the CsNaTe(100) surface (P4/nmm) (d_slab = 7.9 Å) was studied in DFT (PBEsol), where its E_vac − E_CBM equals 2.2 eV.
Within hybrid DFT (HSE06), the orthorhombic LaS2(100) surface (d_slab = 4.0 Å) is found to have an E_vac − E_CBM of 2.8 eV.
The (010) surface of InGa3P2As2 (Cm) (6.0 Å film) was studied in DFT (PBEsol), where its E_vac − E_CBM equals 4.9 eV.
Within DFT (PBEsol), the AuBaBiSe3(010) surface (P2_1/m) (d_slab = 6.4 Å) (remark: doubtful: the cells may differ in a second way, such as a distortion that only some of them made, so their differences needn't come from the stated change) is found to have an E_vac − E_CBM of 3.5 eV.
Within DFT (r2SCAN), the CaSn2Te3(11-20) surface (P-3m1) (d_slab = 4.5 Å) is found to have an E_vac − E_CBM of 3.1 eV.
Within HSEsol, the Cl6Rb2Re(111) surface (Fm-3m) (d_slab = 17.2 Å) (remark: not the ground state) is found to have an E_vac − E_CBM of 3.7 eV.
The (0001) surface of MgCoO3 (R-3) (18.0 Å film) was studied in HSE03, where its E_vac − E_CBM equals 7.7 eV.
The (100) surface of BaNiAuP (P4/nmm) (3.9 Å film) was studied in HISS, where its E_vac − E_CBM equals 4.1 eV.
the ordered Sn0.8Ge0.2Se(100) surface (I4) (d_slab = 13.9 Å) was studied in HISS, where its E_vac − E_CBM equals 3.8 eV.
the ordered GaP0.5Sb0.5(110) surface (I-42d) (d_slab = 8.2 Å) was studied in PBEsol+D3(BJ), where its E_vac − E_CBM equals 3.9 eV.
Within DFT (r2SCAN), the (11-20) surface of TlCdCrCl6 (P312) (6.5 Å film) is found to have an E_vac − E_CBM of 5.5 eV.
Within MVS, a free-standing 2D crystal of GeSe (R-3m) (3L) (remark: doubtful) is found to have an E_vac − E_CBM of 3.4 eV. In the lab, GeSe (Pnma) shows an electron affinity of 4.27 eV (ionisation energy less the band gap).
A free-standing 2D crystal of AsS2Sb2 (C2/m) (3L) was studied in HSE06+D3, where its E_vac − E_CBM equals 3.6 eV.
Within r2SCAN+D3(BJ), a free-standing 2D crystal of At2FLa (R3m) (3L) (remark: doubtful: the result may have an error that comes from the set-up or the analysis) is found to have an E_vac − E_CBM of 3.5 eV.
Within hybrid DFT (HSE06), the BaCoF6(11-20) surface (R-3m) (d_slab = 10.9 Å) (remark: doubtful: the cell isn't fully relaxed) is found to have an E_vac − E_CBM of 7.1 eV.
the InS2Sc(11-20) surface (P6_3/mmc) (d_slab = 7.3 Å) was studied in DFT (r2SCAN), where its E_vac − E_CBM equals 3.0 eV.
The (100) surface of YScIn2N4 (I-4m2) (11.8 Å film) was studied in N12-SX, where its E_vac − E_CBM equals 2.3 eV.
Within AM05, the BrCs2I3Sn(100) surface (Immm) (d_slab = 5.8 Å) is found to have an E_vac − E_CBM of 2.8 eV.
Within HSE12, the AgAlSe2(10-10) surface (R-3m) (d_slab = 6.4 Å) is found to have an E_vac − E_CBM of 4.4 eV.
the MgPb2SSe2(100) surface (Imm2) (d_slab = 4.1 Å) was studied in r2SCAN+SOC, where its E_vac − E_CBM equals 2.9 eV.
the Cd2Hg2MgS5(100) surface (I-4m2) (d_slab = 6.2 Å) was studied in r2SCAN+D4, where its E_vac − E_CBM equals 4.3 eV.
the AgAuK2O4(010) surface (Amm2) (d_slab = 10.7 Å) was studied in DFT (LDA), where its E_vac − E_CBM equals 4.0 eV.
the BaCrCuTe3(010) surface (P2_1/m) (d_slab = 4.2 Å) was studied in hybrid DFT (HSE06), where its E_vac − E_CBM equals 4.6 eV.
Within BLYP, the Mg2N3Ta(110) surface (C2/c) (d_slab = 9.9 Å) is found to have an E_vac − E_CBM of 2.2 eV.
The (100) surface of Li3NbO4 (I4/mmm) (10.2 Å film) was studied in DFT (PBEsol), where its E_vac − E_CBM equals 4.7 eV.
Within DFT (r2SCAN), the (100) surface of Cs2TlSb (Imm2) (13.8 Å film) is found to have an E_vac − E_CBM of 1.5 eV.
Within DFT (r2SCAN), the La2MgO6Si(100) surface (I4/m) (d_slab = 5.4 Å) is found to have an E_vac − E_CBM of 1.7 eV.
Within hybrid DFT (HSE06), the AsCuSSi(11-20) surface (R3m) (d_slab = 3.8 Å) is found to have an E_vac − E_CBM of 3.8 eV.
A free-standing 2D crystal of ordered Hf0.5Ti0.5S2 (C2/m) (4L) was studied in r2SCAN+D3(BJ), where its E_vac − E_CBM equals 5.8 eV.
Within vdW-DF-cx, a sheet of C2N2H5Cl (Cmc21) (2 layers) (remark: doubtful) is found to have an E_vac − E_CBM of 3.3 eV.
Within DFT (r2SCAN), the AsAuO4(100) surface (I-4) (d_slab = 6.0 Å) is found to have an E_vac − E_CBM of 6.0 eV.
the AgNiO2(100) surface (C2/m) (d_slab = 15.6 Å) was studied in DFT (r2SCAN), where its E_vac − E_CBM equals 5.2 eV.